DFT results

At the r2SCAN+rVV10 level, C₁₆H₂₈N₂O₅S in P1 shows an electron mass (at 3° from [1−1−1]) of 2.8 m_e, an electron mass (at 27° from [111]) of 8.9 m_e and an electron mass (at 8° from [01−1]) of 26 m_e.
According to r2SCAN+U, SrBiMn₂O₆ in I4mm has an interband ε2 (0.5 eV) of 3.4, an interband ε2 (0.75 eV) of 3.3, an interband ε2 (1 eV) of 3.1, an interband ε2 (1.25 eV) of 3.0, an interband ε2 (1.5 eV) of 3.1 and an interband ε2 (2 eV) of 3.5.
At the HSE06 hybrid DFT level, NaCd₂Cl₅ in Cmcm shows a calculated band gap of 4.1 eV.
According to r2SCAN meta-GGA, La₂Ni₃AgGa₄ in P4̄m2 has an electrons per atom (filled shells, La 5d) of 2.2, a band centre from the Fermi level (filled shells, La 5d) of -2.44 eV, an electrons per atom (filled shells, La 4f) of 0.2, a band centre from the Fermi level (filled shells, La 4f) of -1.56 eV, an electrons per atom (filled shells, Ni 3d) of 8.9 and a band centre from the Fermi level (filled shells, Ni 3d) of -1.68 eV.
According to r2SCAN meta-GGA, LuB₄ (lutetium tetraboride) in P4/mbm has a field gradient Vzz (Lu) of -3.53 ×10²¹ V/m², a field gradient's asymmetry (Lu) of 0.23, a quadrupole coupling size (Lu) of 298 MHz and a highest NQR line (Lu) of 63.6 MHz.
At the HSE06 hybrid DFT level, SrMoF₇ in P2₁ shows a calculated least direct gap of 2.21 eV.
At the r2SCAN+rVV10 level, CuPuCl₆ in C2/m shows a sizes of spin moments (with spin-orbit coupling, Cu) of 0.58 μB, a sizes of spin moments (with spin-orbit coupling, Pu) of 3.70 μB and a net spin moment (with spin-orbit coupling) of 2.86 μB per formula unit.
At the r2SCAN meta-GGA level, C14 Laves phase GdOs₂ shows a states at Fermi level with spin-orbit coupling of 0.91 per eV per atom.
At the r2SCAN meta-GGA level, NiCd in Fd3̄m shows a volume of 15 Å³/atom. When it is measured, the volume is 15.41 Å³/atom (293 K, diffraction).
According to r2SCAN+rVV10, AgBCl₄ in P4̄2c has an electron mass (in the ab plane) of 0.50 m_e and an electron mass (along c) of 0.43 m_e.
According to r2SCAN+rVV10 shifted to the HSE06 gap, C₁₁H₁₅FN₂O₅ in C2 has an onset of direct absorption at 1 per μm of 4.34 eV, a calculated onset above band gap of 0.02 eV, an onset of direct absorption at 10 per μm of 4.41 eV, a direct absorption at 589 nm of 0.00 per μm and an efficiency of an ideal solar cell 0.5 μm thick by direct absorption of 0.0 %.
According to r2SCAN meta-GGA, PdCu₅Zn₄ in C2/m has a states at the Fermi level of 0.29 per eV per atom.
According to r2SCAN meta-GGA, TiV₃Mo₃ in P1̄ has a shear modulus of 61.6 GPa, a Young's modulus of 167 GPa, a Poisson ratio of 0.36, a density of 7.88 g/cm³, a hydrostatic bulk modulus of 192 GPa and a universal anisotropy index of 0.69.
At the r2SCAN meta-GGA level, MnRh₄Zn₅ in C2/m shows a largest spin moment within a sphere of 3.85 μB.
According to r2SCAN+rVV10, Tl₂CuAuSe₄ in I4̄ has a mean Bader basin volume (Tl) of 26.9 Å³, a mean Bader basin volume (Cu) of 15.3 Å³, a mean Bader basin volume (Au) of 27.4 Å³ and a mean Bader basin volume (Se) of 29.4 Å³.
According to r2SCAN meta-GGA, V11Al in Immm has a states at the Fermi level per eV per atom of its element (V 3d) of 1.20 and a states at the Fermi level per eV per atom of its element (Al 3p) of 0.28.
At the r2SCAN meta-GGA level, Cs₄AgAuF in P2₁/m shows a volume of 50 Å³/atom.
According to r2SCAN meta-GGA, ThCr₂Ge₂ in I4/mmm has a volume of 19 Å³/atom.
At the r2SCAN meta-GGA level, Y₂Ir₃Ge in R3̄m shows a mean Bader charge (Y) of 1.68 e, a mean Bader charge (Ir) of -1.17 e and a mean Bader charge (Ge) of 0.15 e.
At the r2SCAN+U level, BaSrCrSnO6 in F-43m shows an electron density of states mass of 2.2 m_e, an effective density of conduction states at 300 K of 8e+19 per cm³, a distance to the next conduction band of its spin of 2.27 eV, a distance to the conduction bottom of the other spin of 1.74 eV, a hole mass of 2.8 m_e and a hole density of states mass of 3.8 m_e.
According to r2SCAN meta-GGA, Ni2Ge in Pmmn has a nearest neighbours (Ni–Ge) of 2.31 Å.
At the r2SCAN meta-GGA level, LuAlO₃ (LuAP) in P6₃/mmc shows a nearest neighbours (Al–O) of 1.82 Å and a nearest neighbours (Lu–O) of 2.21 Å.
According to r2SCAN meta-GGA, Zr₃NiIrPdAl₃ in P6̄ has an electrons per atom (filled shells, Zr 4d) of 3.0, a band centre from the Fermi level (filled shells, Zr 4d) of -2.55 eV, an electrons per atom (filled shells, Ni 3d) of 8.9, a band centre from the Fermi level (filled shells, Ni 3d) of -2.25 eV, an electrons per atom (filled shells, Ir 5d) of 7.9 and a band centre from the Fermi level (filled shells, Ir 5d) of -3.43 eV.
At the r2SCAN+rVV10 level, C₁₈H₆Mn₃O₁₂ in P2₁/c shows a volume of 10 Å³/atom.